Formula; Symmetry; System; Theory; Remark; Result; observed
HfSn3S3Se5; P3m1; -; HSE03; -; calculated bandgap 0.97 eV; -
TaSi5C6; P3m1; -; GFN1-xTB (tight binding); -; volume per atom 11.7 Å^3/atom; -
Tb-Al compound TbAl4; Imma; -; PBEsol; -; net magnetization 1.16 Bohr magnetons per atom; -
wurtzite indium nitride; -; -; GFN1-xTB (tight binding); -; "elastic constant C44 22.90 GPa; Poisson's ratio νH in the Hill approximation 0.335; Vickers hardness (empirical model) 4.310 GPa; polycrystalline longitudinal elastic wave velocity vl 4.324 km/s; aggregate shear-wave velocity VS 2.156 km/s; Debye temperature from elastic wave velocities 277.8 K"; "Vickers hardness 11.2 GPa, Debye temperature 660 K (calorimetric, fit over narrow temperature range, heat capacity Debye fit); InN (P63mc): C44 55 GPa (film, grazing-incidence inelastic x-ray scattering)"
ruthenium silicide RuSi2; Fm-3m; on the lattice of NiSi2; r2SCAN; -; "density of states N(E) averaged over approximately EF ± 0.2 eV 0.580 states/eV per atom; Fermi velocity averaged over the Fermi surface 6.660 10⁵ m/s"; -
Hf3Zr2C2N3; R3m; +1.6% biaxial strain in the (0001) plane, other dimensions held; PBE; -; "density of states N(E) averaged over approximately EF ± 0.2 eV 0.246 states/eV per atom; elastic strain energy 11.14 meV per atom; direction-averaged in-plane stress σip (positive for tension) 8.996 GPa"; -
SnGeSb4Te8; -; freestanding sheet, +2% biaxial strain in its plane; LDA; -; conduction band minimum below the vacuum level 4.68 eV; -
Nb-Re compound NbRe5; Cmmm; -; r2SCAN; doubtful: it includes the strain energy of another functional's geometry; formation energy per atom 0.10 eV per atom; -
Mn2CuAl; Pmmm; -; RPBE; -; net magnetization 1.41 Bohr magnetons per atom; -
orthorhombic platinum silicide; -; -; PBE; -; density of states N(E) averaged over approximately EF ± 0.4 eV 0.252 states/eV per atom; -
WS2; P63/mmc; +4.5% uniaxial strain along [1-100]; GFN1-xTB (tight binding); without LO-TO splitting; highest-frequency Γ mode without LO–TO splitting 439 cm-1; WS2 (P63/mmc): highest zone-centre phonon 438 cm⁻¹ (at 300 K, by infrared reflectance, on a pressed pellet)
Ge3Si11; Imm2; -1.5% uniaxial strain along [100]; PBE; -; harmonic mean of the directional hole effective masses 0.196 m_0; -